When Cs₄WSeO₆ in P3 is calculated with DFT-LDA, the cell volume per atom is 24.5 Å3/atom. We ran GGA-PBE on CrMoN₂ in P3̄m1 (on the lattice of WMoN2) and found that its net spin moment is 0.35 μB per atom. When ZnSiO₃ in R32 is calculated with DFT-LDA (remark: without LO-TO splitting), the highest Γ-point phonon frequency is 816 1/cm. When HfPtS₄ in P2/m is calculated with MACE-MPA-0+D3(BJ) (machine-learned potential) (remark: without LO-TO splitting), the highest Γ-point phonon frequency is 340 1/cm. When Hf4S7Se in R3m is calculated with MACE-MPA-0 (machine-learned potential), the E_form is -1.54 eV/atom. When InGa2As3 in I-4m2 (+0.8% biaxial strain in the (001) plane) is calculated with CHGNet 0.3.0 (machine-learned potential), the energy relative to the unstrained structure is 0.273 meV per atom and the average in-plane normal stress (+ tensile, − compressive) is 0.197 GPa. When SnO in Fm3̄m is calculated with rev-vdW-DF2, the E_form is -1.02 eV/atom. Experimentally, SnO (P4/nmm) has a formation enthalpy of -280.7 kJ/mol (298 K). When α-PbO2-type MgH₂ (started as Pca21) is calculated with PET-OMAD-S (machine-learned potential), the cell volume per atom is 9.8 Å3/atom. In experiments on MgH2 (P42/mnm), the volume is 10.27 Å³/atom (diffraction). We ran PET-OMat-S (machine-learned potential) on RhNiAuZn in F4̄3m (remark: without LO-TO splitting) and found that its highest Γ-point phonon frequency is 190 1/cm. When a sheet of ScSbSe2Te (+1% biaxial strain in its plane) is calculated with RPBE (remark: doubtful), the ionization energy is 6.03 eV. We ran r²SCAN on a 2D sheet of GaTe (+2.4% biaxial strain in its plane) and found that its computed energy band gap is 1.63 eV. When a sheet of ZrS2 is calculated with HSEsol, the electron affinity χ is 5.10 eV. When LiHV2O6 in R3 is calculated with r²SCAN, the m_e* is 2.26 m₀. We ran GGA-PBE on Pt₂GeSi in P4/mmm (at 2 GPa) and found that its cell volume per atom is 15.6 Å3/atom. We ran GGA-PBEsol on Ta3CN2 in Pmm2 (-2.4% uniaxial strain along [100], other dimensions held) and found that its average nearest-neighbor distance ⟨d_NN⟩ is 2.078 Å, its minimum first-shell coordination distance d_min of N is 2.034 Å and its longest N bond length in the first coordination shell is 2.155 Å. We ran SevenNet-0 (machine-learned potential) on Mo₂Co in I4/mcm and found that its single-crystal elastic constant C44 is 34.96 GPa, its Hill-averaged Poisson ratio is 0.424, its longitudinal wave speed c_L in a polycrystal is 5.347 km/s, its polycrystalline transverse sound velocity is 1.947 km/s and its θ_D^el is 271.8 K. When Sc₃GaN₄ in P4/mmm (on the lattice of Sc3InN4) is calculated with PET-OMat-S (machine-learned potential) (remark: without LO-TO splitting), the highest Γ-point phonon frequency is 592 1/cm. When a sheet of Mo2S3Se (+1% biaxial strain in its plane) is calculated with DFT-LDA (remark: doubtful), the ionization energy is 5.81 eV. When In₆AlP₇ in R3m is calculated with PET-MAD-S 1.6 (machine-learned potential), the lowest q = 0 optical phonon frequency ν_opt (minus sign if imaginary) is 31.11 1/cm. When rutile SnO2 in P42/mnm (-1.5% uniaxial strain along [001]) is calculated with rigid-ion Morse (force field), the energy relative to the unstrained structure is 3.039 meV per atom and the uniaxial stress σ (positive in tension) is -5.441 GPa. When a 2D sheet of TiZrSe₂Te₂ (on the lattice of HfZrSe2Te2) is calculated with MS2, the computed energy band gap is 0.00 eV. We ran HSE06@PBE on Pb₆S₃SeTe₂ in P2/m (+3% biaxial strain in the (001) plane) and found that its computed minimum vertical band gap is 0.521 eV. When MoTi₇N₈ in P2/m is calculated with LAK, the average DOS within approximately ±0.4 eV of the Fermi level is 0.395 states/eV per atom. When δ-MoN in P6₃mc is calculated with TPSS, the average DOS within approximately ±0.4 eV of the Fermi level is 0.393 states/eV per atom. We ran GGA-PBE on TiV₂NbO₈ in C2/m and found that its longitudinal wave speed c_L in a polycrystal is 8.417 km/s, its polycrystalline transverse sound velocity is 4.540 km/s and its θ_D^el is 683.3 K. When CdZnS₂ in P4̄m2 is calculated with GW (G₀W₀@PBE), the computed energy band gap is 2.20 eV. When Y2MgP2Br2 in R3m is calculated with PET-OMat-S (machine-learned potential), the single-crystal elastic constant C44 is 9.95 GPa, the Hill-averaged Poisson ratio is 0.336, the longitudinal wave speed c_L in a polycrystal is 3.822 km/s, the polycrystalline transverse sound velocity is 1.901 km/s and the θ_D^el is 206.4 K. When CaC₂-II in C2/c is calculated with GGA-PBEsol, the mean electronic dielectric constant ε_∞ is 4.108 and the isotropically averaged refractive index n(λ → ∞) is 2.027. As measured, CaC2 (I4/mmm) has a refractive index of 1.75. When Fe2PtPdNi4 in Pmmm is calculated with EAM (force field) (remark: without LO-TO splitting), the highest Γ-point phonon frequency is 276 1/cm. We ran HSE06@PBE on LiAlH₄ in P4̄3m and found that its computed minimum vertical band gap is 6.516 eV. We ran PET-OMat-S (machine-learned potential) on Li₆NBr₃ in I4/m and found that its cell volume per atom is 18.0 Å3/atom. In the lab, Li6NBr3 (Fm-3m) shows a volume of 17.59 Å³/atom (diffraction). When Ta4MoC5 in R-3m is calculated with WC, the computed energy band gap is 0.00 eV.